DFT results

At the HSE06 level, tellurium diiodide [P21/c] shows a calculated band gap of 1.3 eV.
According to r²SCAN+rVV10, W3TeSe2S3 [Cm] has an average volume per atom of 21 A^3/atom.
According to r²SCAN+rVV10, zinc indium telluride [I-42m] has an average volume per atom of 34 A^3/atom.
At the r²SCAN+rVV10 level, LuBiCd2O6 [R-3] shows a mass density of 8.69 g/cm3, an energy above the convex hull of competing phases of 9 meV atom⁻¹ and a crystal binding energy relative to isolated atoms of 4.56 eV atom⁻¹.
At the r2SCAN level, TaV2C2P [P63/mmc] (no spin) shows an average volume per atom of 11 A^3/atom.
At the r2SCAN level, MgNb2O4 [Pnnm] shows a modulus of elasticity in shear of 123 GPa and an E-modulus of 301 GPa.
According to r2SCAN, CuSeO4 [P4/n] has a net magnetization of 0.0 μ_B/atom.
According to r²SCAN with independent particles and G0W0's gap, Ba2TiSi2O8 [P4bm] (gap: G0W0, wavelength: 589, thickness: 500) has a spread in the absorption edge across light polarizations of 0.41 eV, a linear absorption coefficient at a wavelength of 589 nm of 0.00 per μm, a high-frequency dielectric constant ε_∞ in the independent-particle approximation of 2.87 and a reciprocal dispersive power of 68.4.
According to HSE06, Ba2ZnN2 [I4/mmm] has a ΔH_f of -0.4 eV atom⁻¹.
As measured, Mn2O3 (Ia-3) has a volume of 10.48 Å³/atom (diffraction). At the r²SCAN+rVV10 level, manganese sesquioxide [R-3] shows an average volume per atom of 10 A^3/atom.
According to LDA, KFe2S2 [I4/mmm] has a net magnetization of 0.0 μ_B/atom.
According to r2SCAN, CsNaNiP2 [Cmcm] has a ΔH_f of -0.6 eV atom⁻¹.